| Crystal | Space group | Case | Theory | Remark | Result | measured |
|---|---|---|---|---|---|---|
| molybdenum trisulfide | Pnma, orthorhombic | under biaxial strain of -1.2% in the (001) plane | LDA | - | computed band gap 0.61 eV | - |
| CdMnSSe | Pmm2, orthorhombic | magnetic moments reversed on every other (110) plane | revPBE0 | - | computed band gap 3.15 eV | - |
| Cu<sub>2</sub>MnGeS<sub>4</sub> | I-42m, tetragonal | - | rVV10 | - | net moment 0.62 μB/atom | - |
| Fe<sub>6</sub>SnSi | R-3m, rhombohedral | - | PBEsol | - | density of states within about 0.2 eV of the Fermi level 0.727 states/eV per atom; spin polarisation near the Fermi level -16.04 %; largest spin moment on one atom 2.491 μB; magnetocrystalline anisotropy (positive for an easy axis) 0.027 meV/atom; magnetocrystalline anisotropy per volume (positive for an easy axis) 0.367 MJ/m³; orbital moment of the most magnetic element 0.035 μB | - |
| Ti3Nb2Mo2 | C2/m | - | MACE-MPA-0 (machine-learned potential) | - | volume 16.9 Å³/atom | - |
| orthorhombic BeSiN2 | Pna21 | -2.4% uniaxial strain along [010] | r2SCAN | - | volume 8.2 Å³/atom | unstrained BeSiN2 (Pna21): volume = 8.36 Å³/atom (diffraction) |
| Sr4Zn8SnGeSi6 | I-42m | at 2.5 GPa | SevenNet-l3i5 (machine-learned potential) | - | volume 19.5 Å³/atom | - |
| CsCl-type TiCo | - | - | LDA | doubtful | longitudinal speed of sound in a polycrystal 6.063 km/s; transverse speed of sound in a polycrystal 2.328 km/s; elastic Debye temperature 341.1 K | Debye temperature = 400 K (from elastic constants, quoted from Siethoff) |
| manganese silicon nitride | P6<sub>3</sub>/mmc, hexagonal | keeping the MnCN<sub>2</sub> lattice | MS2 | - | density of states within about 0.2 eV of the Fermi level 0.252 states/eV per atom; largest spin moment on one atom 3.055 μB | - |
| TiCo<sub>2</sub>PtSi<sub>4</sub> | Pm, monoclinic | - | OFR2 | - | density of states within about 0.2 eV of the Fermi level 0.461 states/eV per atom | - |
| Ir<sub>4</sub>Cu<sub>3</sub>Al | I4/mmm, tetragonal | - | r2SCAN | - | volume 13.0 Å³/atom | - |
| Y2SiCrO8 | I-4 | P = 6 GPa | WC | - | volume 10.8 Å³/atom | - |
| PdFe<sub>2</sub>Te<sub>4</sub> | C2/m, monoclinic | moments alternating up-down-up-down | PBEsol | doubtful | energy relative to the parallel start 28.46 meV per Fe atom | - |
| NaBaLaBr<sub>6</sub> | P3, trigonal | - | evGW0@r²SCAN | - | computed band gap 6.66 eV | - |
| Mn<sub>6</sub>Fe<sub>3</sub>Co<sub>2</sub>Ni | Cm, monoclinic | ordering with Cm symmetry, 67% of pairs unlike | HSE06 | - | computed band gap 0.00 eV | - |
| vanadium disulfide | P4<sub>2</sub>/mnm, tetragonal | - | PBEsol | doubtful: the cell is unstable against strain in DFT | elastic constant C11 84.28 GPa; elastic constant C12 197.2 GPa; elastic constant C13 65.04 GPa; elastic constant C33 187.1 GPa; elastic constant C44 73.93 GPa | - |